DFT results

SevenNet-l3i5 (machine-learned potential) predicts that double perovskite RuLa₂LiO₆ (under biaxial strain of -2.4% in the (001) plane) has a mean atomic volume of 12.4 Å^3/atom. Measurements on unstrained RuLa2LiO6 (P21/c) find a volume of 12.20 Å³/atom (diffraction). r2SCAN meta-GGA gives rock salt InP (space group Fm3̄m, No. 225) a ρ_calc of 5.837 g cm⁻³, a ⟨d_NN⟩ of 2.747 Å, a unit cell dimension a of 5.495 Å and a mean bond length between the In site and its 6 nearest neighbours of 2.747 Å. In the lab, InP (zincblende, F-43m) shows a density of 4.783 g/cm³. MN12-SX predicts that AlMn (space group Pm3̄m, No. 221) (under biaxial strain of +2.4% in the (001) plane) has a magnetic moment of 1.62 Bohr magnetons per atom. PET-OMat-S (machine-learned potential) gives Rh₃TiCa₂ (space group R3̄m, No. 166) a VRH shear modulus G of 36.63 GPa, a polycrystalline Young's modulus (Hill) of 97.97 GPa, a C11 of 162.1 GPa, a C12 of 63.40 GPa, a C13 of 68.24 GPa and a C33 of 181.0 GPa. DFT (PBEsol) gives NiCs₂F₅ (space group P4/mmm, No. 123) a VRH shear modulus G of 14.48 GPa, a polycrystalline Young's modulus (Hill) of 36.54 GPa, a maximum site-projected spin moment of 0.586 Bohr magnetons, a Hill-averaged Poisson ratio of 0.261, an isotropic aggregate V_P of 3.239 km s⁻¹ and a S-wave velocity of the polycrystalline material of 1.841 km s⁻¹. SevenNet-l3i5 (machine-learned potential) predicts that VTa₈ (space group I4/mmm, No. 139) has a mean atomic volume of 17.9 Å^3/atom. r2SCAN meta-GGA predicts that LuInCr2O8 (space group P-3m1) has a C13 of 11.57 GPa, a C33 of 24.41 GPa, a C44 of 15.84 GPa, a Hill-averaged Poisson ratio of 0.250, an isotropic aggregate V_P of 3.447 km s⁻¹ and a S-wave velocity of the polycrystalline material of 1.990 km s⁻¹. HSE06 hybrid DFT predicts that seifertite (SiO2) (space group Pbcn) has a theoretical E_g of 7.98 eV. As measured, SiO2 (hexagonal, P3121) has a band gap of 8.9 eV (direct). r2SCAN+D3(BJ) gives Pt₂ZrSe₆ (space group C2/m, No. 12) a hole eff. mass (directional harmonic avg.) of 0.615 m0. r2SCAN meta-GGA gives Ag4Mg5Tl (space group P4/mmm) (+3% biaxial strain in the (001) plane) a density of states N(E) averaged over approximately E_F ± 0.2 eV of 0.307 states/eV per atom and a direction-averaged in-plane stress σ_ip (positive for tension) of 1.585 GPa. DFT-LDA predicts that AuPd₂Ta (space group I4/mmm, No. 139) (remark: without LO-TO splitting) has a highest phonon wavenumber at q = 0 (without LO–TO splitting) of 201 cm^-1. r2SCAN meta-GGA gives WK₄O₅ (space group I4, No. 79) ((110) biaxial strain, ε_∥ = +2%, ε_⊥ = 0) an energy difference ΔE with respect to the unstrained lattice of 3.266 meV atom⁻¹ and a direction-averaged in-plane stress σ_ip (positive for tension) of 1.413 GPa. r2SCAN meta-GGA predicts that CuPtBa₂ (space group R3m, No. 160) (under biaxial strain of -1.5% in the (0001) plane) has an out-of-plane strain ε_⊥ for the (0001) orientation of 0.715 %. HSE06 hybrid DFT gives a sheet of GeBi2Se4 a theoretical minimum direct band gap of 0.773 eV. MACE-MPA-0 (machine-learned potential) predicts that Ga₄Zr₃ (space group Immm, No. 71) (under biaxial strain of -1% in the (001) plane) has a mean atomic volume of 18.6 Å^3/atom. HSE06 hybrid DFT predicts that ZnLiGe (space group P6₃/mmc, No. 194) has a density of states N(E) averaged over approximately E_F ± 0.2 eV of 0.269 states/eV per atom. DFT (PBEsol) predicts that PbGaZn₄Ag₂Ba₂ (space group C2, No. 5) (uniaxial strain ε = -0.8% along [010]) has a mean atomic volume of 23.1 Å^3/atom. DFT-LDA predicts that AlNiAsSe (space group R3m, No. 160) has a density of states N(E) averaged over approximately E_F ± 0.2 eV of 0.690 states/eV per atom and a mean carrier speed at the Fermi energy of 4.175 10⁵ m/s. vdW-DF3-opt1 predicts that Pt₃TcO₆ (space group Cmmm, No. 65) (under biaxial strain of +1.5% in the (010) plane) has a mean atomic volume of 11.5 Å^3/atom. SCAN+rVV10 predicts that Mg2Sc6O (space group Fm-3m) (-1.5% biaxial strain in the (110) plane) has a mean atomic volume of 20.3 Å^3/atom. OFR2 gives Mn2CoNi (space group Cmmm) a magnetic moment of 0.76 Bohr magnetons per atom. DFT (PBEsol) gives alpha-Zn3P2 (space group P42/nmc) (-1% biaxial strain in the (001) plane) (remark: doubtful: the gap is so narrow that the bands may be inverted) a hole eff. mass (directional harmonic avg.) of 0.202 m0. TASK predicts that CoFe₃Mn (space group I4mm, No. 107) (lattice fixed to that of MnFe₃Pt) has a density of states N(E) averaged over approximately E_F ± 0.2 eV of 0.777 states/eV per atom, a spin polarisation of the electronic states near the Fermi level of -70.12 % and a maximum site-projected spin moment of 3.525 Bohr magnetons. B3PW91 predicts that PbCaTe₂ (space group P4/mmm, No. 123) has a theoretical E_g of 1.88 eV. vdW-DF3-opt2 gives In4NAs3 (space group Pmm2) (+1.5% biaxial strain in the (001) plane, other dimensions held) a density of states N(E) averaged over approximately E_F ± 0.2 eV of 0.048 states/eV per atom. r2SCAN meta-GGA gives Hf2ZnAl (space group Pmmm) a density of states N(E) averaged over approximately E_F ± 0.2 eV of 0.667 states/eV per atom, a mean carrier speed at the Fermi energy of 3.562 10⁵ m/s, a VRH shear modulus G of 52.38 GPa, a polycrystalline Young's modulus (Hill) of 136.6 GPa, a Hill-averaged Poisson ratio of 0.304 and an isotropic aggregate V_P of 4.254 km s⁻¹. optB88-vdW gives Zr₃TiSSe₇ (space group P3m1, No. 156) a ΔE_f of -1.40 eV/atom. rev-vdW-DF2 gives H₅NCl₂ (space group Imm2, No. 44) a bulk elastic modulus of 16 GPa. rVV10 predicts that beta-KrF₂ (external pressure of 2 GPa) has a hole eff. mass (directional harmonic avg.) of 1.790 m0. r2SCAN meta-GGA gives Fe₈Y₂SiGe (space group Immm, No. 71) a density of states N(E) averaged over approximately E_F ± 0.4 eV of 0.648 states/eV per atom, a spin polarisation of the electronic states near the Fermi level of -22.85 % and a maximum site-projected spin moment of 2.439 Bohr magnetons. rVV10 predicts that C₁₇H₁₅NO₄ (space group P1, No. 1) (under biaxial strain of +1% in the (001) plane) has a unit cell dimension a of 6.188 Å, a unit-cell edge length b of 7.650 Å, a unit-cell edge length c of 7.809 Å, a ρ_calc of 1.434 g cm⁻³, a ⟨d_NN⟩ of 1.131 Å and a shortest C–neighbor distance in the first coordination shell of 1.087 Å. In the lab, C17H15NO4 (P1) shows a = 6.472, b = 7.728, c = 7.996 Å (single crystal, 293.15 K, single-crystal X-ray diffraction, on the paper's own axes). r2SCAN meta-GGA predicts that UK₂O₄ (space group I4/mmm, No. 139) has a ρ_calc of 5.078 g cm⁻³, a ⟨d_NN⟩ of 2.212 Å, a unit cell dimension a of 4.340 Å, a unit-cell edge length c of 13.20 Å and a mean first-shell distance ⟨R⟩ for the K site of 2.681 Å. Experiment gives UK2O4 (I4/mmm) a = 4.335, c = 13.13 Å (α).